DFT (PBEsol) predicts that NaBeAs [P4/nmm] (remark: without LO-TO splitting) has an ω$_{max}$(Γ) of 533 1/cm. DFT (PBEsol) gives L12 PtCu$_3$ (under biaxial strain of -1.2% in the (001) plane) (remark: without LO-TO splitting) an ω$_{max}$(Γ) of 247 1/cm. DFT (PBEsol) predicts that Ag2 As1 O8 P1 Sr2 [Amm2, no. 38] (-2% strain applied along the [010] axis) (remark: without LO-TO splitting) has an ω$_{max}$(Γ) of 991 1/cm. DFT (r2SCAN) predicts that KTe [Pbam] (-2.4% biaxial strain in the (001) plane) (remark: without LO-TO splitting) has an ω$_{max}$(Γ) of 157 1/cm. DFT (r2SCAN) predicts that C1 N2 Ti6 Zr3 [C2/m, no. 12] (under biaxial strain of +2.4% in the (001) plane) (remark: without LO-TO splitting) has an ω$_{max}$(Γ) of 630 1/cm. DFT-LDA predicts that Ba2 In1 O6 P1 [Fm$\bar{3}$m, no. 225] (under biaxial strain of +2.25% in the (001) plane) (remark: without LO-TO splitting) has an ω$_{max}$(Γ) of 737 1/cm. SOGGA11 gives wurtzite boron phosphide (-2.4% strain applied along the [0001] axis) (remark: without LO-TO splitting) an ω$_{max}$(Γ) of 828 1/cm. Experiment gives unstrained BP (zinc blende, F-43m) a highest zone-centre phonon of 794 cm⁻¹ (300 K, Raman scattering). DFT (PBEsol) gives Al3 As2 P1 [I$\bar{4}$m2, no. 119] (under 1 GPa pressure) (remark: without LO-TO splitting) an ω$_{max}$(Γ) of 428 1/cm. DFT (PBEsol) gives BaSb2O6 [P4/mmm] (+1% biaxial strain in the (001) plane) (remark: without LO-TO splitting) an ω$_{max}$(Γ) of 852 1/cm. DFT (r2SCAN) predicts that γ-TiAl [P4/mmm] (+2.4% shear strain between [001] and [110]) (remark: without LO-TO splitting) has an ω$_{max}$(Γ) of 320 1/cm. hybrid DFT (HSE06) gives Al3 Rh2 W1 [P4/mmm, no. 123] (remark: without LO-TO splitting) an ω$_{max}$(Γ) of 416 1/cm. PET-OMat-S (machine-learned potential) gives Ta2W2Al [I4/mmm] (on the lattice of Ta2W2Cu) (remark: without LO-TO splitting) an ω$_{max}$(Γ) of 324 1/cm. DFT (r2SCAN) predicts that ScPb [Cmcm] (remark: without LO-TO splitting) has an ω$_{max}$(Γ) of 202 1/cm. DFT (PBEsol) gives calcium metavanadate [C2/m, no. 12] (remark: without LO-TO splitting) an ω$_{max}$(Γ) of 999 1/cm. Experimentally, it has a highest zone-centre phonon of 958 cm⁻¹ (powder, Raman spectroscopy). DFT (r2SCAN) predicts that B1 Pd2 [C2/m, no. 12] (keeping the Ni$_2$B lattice) (remark: without LO-TO splitting) has an ω$_{max}$(Γ) of 901 1/cm. BEEF-vdW gives Ag1 Li1 Sb2 Sr2 [P$\bar{6}$m2, no. 187] (remark: without LO-TO splitting) an ω$_{max}$(Γ) of 409 1/cm. hybrid DFT (HSE06) predicts that L12 Pt3Ag [Pm-3m] (remark: without LO-TO splitting) has an ω$_{max}$(Γ) of 202 1/cm. PET-OMAD-S (machine-learned potential) gives In3P2 [R-3m] (remark: without LO-TO splitting) an ω$_{max}$(Γ) of 226 1/cm. PET-MAD-S 1.6 (machine-learned potential) gives Ag2 Ba3 Mg1 [P4/mmm, no. 123] (remark: without LO-TO splitting) an ω$_{max}$(Γ) of 154 1/cm. DFT (PBEsol) predicts that Al1 Mo1 Rh2 [P4/mmm, no. 123] (remark: without LO-TO splitting) has an ω$_{max}$(Γ) of 348 1/cm. DFT (r2SCAN) predicts that Ag1 As1 Cu1 O4 [I$\bar{4}$, no. 82] (applied [100]–[001] shear of +4.5%) (remark: without LO-TO splitting) has an ω$_{max}$(Γ) of 792 1/cm. DFT (PBEsol) predicts that Cd3 Mg1 Te4 [Pmm2, no. 25] (remark: without LO-TO splitting) has an ω$_{max}$(Γ) of 251 1/cm. DFT (r2SCAN) predicts that Mo2 Nb2 Rh1 Ta1 [I4mm, no. 107] (under 8 GPa pressure) (remark: without LO-TO splitting) has an ω$_{max}$(Γ) of 275 1/cm. DFT (r2SCAN) predicts that Ca2SeTe [P-6m2] (remark: without LO-TO splitting) has an ω$_{max}$(Γ) of 221 1/cm.